DFT results

Hf₂Te₆Ti in C2/m was studied in rev-vdW-DF2, where its volumetric mass density equals 7.507 g/cm³, its mean nearest-neighbour (NN) spacing equals 2.829 Å, its a-axis length equals 14.91 Å, its b-axis length equals 3.870 Å, its c-axis length equals 9.434 Å and its lattice angle β of the conventional cell equals 107.9 °.

Within r2SCAN, Al₄NiPt₄Ru in Amm2 is found to have a volumetric mass density of 11.89 g/cm³, a mean nearest-neighbour (NN) spacing of 2.487 Å, an a-axis length of 7.720 Å, a b-axis length of 2.906 Å, a c-axis length of 13.05 Å and a mean first-shell distance at the Al site of 2.529 Å.

F₆SbTl in R3̄ was studied in PBEsol, where its volumetric mass density equals 5.624 g/cm³, its mean nearest-neighbour (NN) spacing equals 2.042 Å, its a-axis length equals 7.660 Å, its c-axis length equals 7.672 Å and its average Sb-site bond length (6 nearest neighbors) equals 1.912 Å. In the lab, it shows a = 7.67 Å (powder X-ray diffraction).

Within HSE06, rock-salt AlN (-1% uniaxial strain along [110]) is found to have a volumetric mass density of 4.186 g/cm³, a mean nearest-neighbour (NN) spacing of 2.004 Å, a minimum first-shell coordination distance d_min of N of 2.004 Å, a longest N bond length in the first coordination shell of 2.024 Å and a mean ε_trans of 0.157 %. Experiment gives unstrained AlN (P63mc) a density of 3.23 g/cm³ (298 K).

AlInSe3 in R3m was studied in r2SCAN+D3(BJ), where its volumetric mass density equals 5.079 g/cm³, its mean nearest-neighbour (NN) spacing equals 2.544 Å, its a-axis length equals 3.854 Å, its c-axis length equals 28.88 Å and its average Al-site bond length (6 nearest neighbors) equals 2.603 Å.

Al₂CoPt₂ in Imm2 was studied in r2SCAN, where its volumetric mass density equals 12.16 g/cm³, its mean nearest-neighbour (NN) spacing equals 2.469 Å, its a-axis length equals 2.763 Å, its b-axis length equals 3.685 Å, its c-axis length equals 13.50 Å and its mean first-shell distance at the Pt site equals 2.825 Å.

Within r2SCAN, C₅Ge₄Si₇ in Pm is found to have a volumetric mass density of 3.829 g/cm³, a mean nearest-neighbour (NN) spacing of 1.934 Å, an a-axis length of 7.245 Å, a b-axis length of 2.733 Å, a c-axis length of 12.10 Å and a lattice angle β of the conventional cell of 98.00 °.

BaMgAsF in P4/nmm was studied in r2SCAN, where its volumetric mass density equals 4.584 g/cm³, its mean nearest-neighbour (NN) spacing equals 2.664 Å, its a-axis length equals 4.393 Å and its average Mg-site bond length (8 nearest neighbors) equals 2.892 Å. Experiment gives BaMgAsF (P4/nmm) a = 4.386, c = 9.592 Å (LaOAgS-type (1111) tetragonal, 293 K, powder XRD).

Ba₂CoLaO₆ in Fm3̄m (+2% biaxial strain in the (001) plane) was studied in r2SCAN, where its volumetric mass density equals 6.252 g/cm³, its mean nearest-neighbour (NN) spacing equals 2.139 Å, its minimum first-shell coordination distance d_min of La equals 2.282 Å, its longest La bond length in the first coordination shell equals 2.381 Å and its strain along the (001) plane normal equals -0.852 %.

Within rVV10, C₆H₈Ga₂O₄ in P1̄ is found to have a volumetric mass density of 2.361 g/cm³, a mean nearest-neighbour (NN) spacing of 1.164 Å, an a-axis length of 5.022 Å, a b-axis length of 5.077 Å, a c-axis length of 8.367 Å and an average Ga-site bond length (3 nearest neighbors) of 1.922 Å.

Hf6MoCo5 in Immm was studied in r2SCAN, where its volumetric mass density equals 12.54 g/cm³, its mean nearest-neighbour (NN) spacing equals 2.738 Å, its a-axis length equals 4.505 Å, its b-axis length equals 6.356 Å, its c-axis length equals 13.52 Å and its average Hf-site bond length (14 nearest neighbors) equals 2.939 Å.

Within HSE06, Au₂BaS₃SeSi in C2 (C2 order with 40% unlike pairs) is found to have a volumetric mass density of 5.916 g/cm³, a mean nearest-neighbour (NN) spacing of 2.346 Å, an a-axis length of 10.25 Å, a b-axis length of 8.011 Å, a c-axis length of 10.34 Å and a lattice angle β of the conventional cell of 103.8 °.

AlGeNaSe₄ in I4̄ was studied in PBEsol, where its volumetric mass density equals 3.938 g/cm³, its mean nearest-neighbour (NN) spacing equals 2.454 Å, its a-axis length equals 6.446 Å, its c-axis length equals 8.900 Å and its average Na-site bond length (4 nearest neighbors) equals 2.916 Å.

SbSnPS6 in R3 was studied in r2SCAN, where its volumetric mass density equals 3.923 g/cm³, its mean nearest-neighbour (NN) spacing equals 2.340 Å, its a-axis length equals 6.286 Å, its c-axis length equals 17.21 Å and its average Sb-site bond length (6 nearest neighbors) equals 2.742 Å.

Br₆Cs₂MgPd in I4/mmm was studied in HSE06, where its volumetric mass density equals 4.260 g/cm³, its mean nearest-neighbour (NN) spacing equals 2.728 Å, its a-axis length equals 7.547 Å, its c-axis length equals 11.99 Å and its average Mg-site bond length (2 nearest neighbors) equals 2.461 Å.

Within r2SCAN, In3Ga4SbAs6 in R3m is found to have a volumetric mass density of 5.429 g/cm³, a mean nearest-neighbour (NN) spacing of 2.507 Å, an a-axis length of 4.192 Å, a c-axis length of 72.04 Å and an average Sb-site bond length (4 nearest neighbors) of 2.658 Å.